Calculated properties

Hf2SSe2Te (P3m1) | rVV10 | mean density of states in a window of roughly ±0.2 eV centred on EF: 0.232 states/eV per atom | G_VRH: 21.33 GPa | polycrystalline Young's modulus (Hill): 52.98 GPa | single-crystal elastic constant C11: 101.3 GPa | single-crystal elastic constant C12: 21.24 GPa | single-crystal elastic constant C13: 12.36 GPa
BaAg2AlS4 (I222) | PBEsol+D3(BJ) | mean density of states in a window of roughly ±0.2 eV centred on EF: 0.374 states/eV per atom
L12 Ni3In, [001] axis strained uniaxially by +1.2% | DFT (LDA) | mean density of states in a window of roughly ±0.2 eV centred on EF: 1.165 states/eV per atom | mean Fermi velocity ⟨vF⟩: 2.131 10⁵ m/s | spin polarisation of the electronic states near the Fermi level: -40.14 % | maximum site-projected spin moment: 0.226 μ_B
HfNb2C3 (P-3m1) | HISS+SOC | mean density of states in a window of roughly ±0.2 eV centred on EF: 0.204 states/eV per atom
Mg2Pt4Zn2B (I4/mmm) | vdW-DF2 | mean density of states in a window of roughly ±0.2 eV centred on EF: 0.404 states/eV per atom
hexagonal close-packed Ni, applied [1-100]–[11-20] shear of +1.5% | DFT (r2SCAN) | mean density of states in a window of roughly ±0.2 eV centred on EF: 1.497 states/eV per atom | mean Fermi velocity ⟨vF⟩: 2.605 10⁵ m/s | spin polarisation of the electronic states near the Fermi level: -80.39 % | maximum site-projected spin moment: 0.732 μ_B | strain energy: 0.875 meV/atom | shear stress: 1.772 GPa [experimental value: unstrained Ni (Fm-3m): ordered moment = 0.62 μB (for Ni, neutron scattering)]
InGa (P4/mmm) | HSE12s | mean density of states in a window of roughly ±0.2 eV centred on EF: 0.362 states/eV per atom
TiHfZn4 (F-43m) | HSE12 | mean density of states in a window of roughly ±0.2 eV centred on EF: 0.245 states/eV per atom | spin polarisation of the electronic states near the Fermi level: -5.83 % | maximum site-projected spin moment: 1.683 μ_B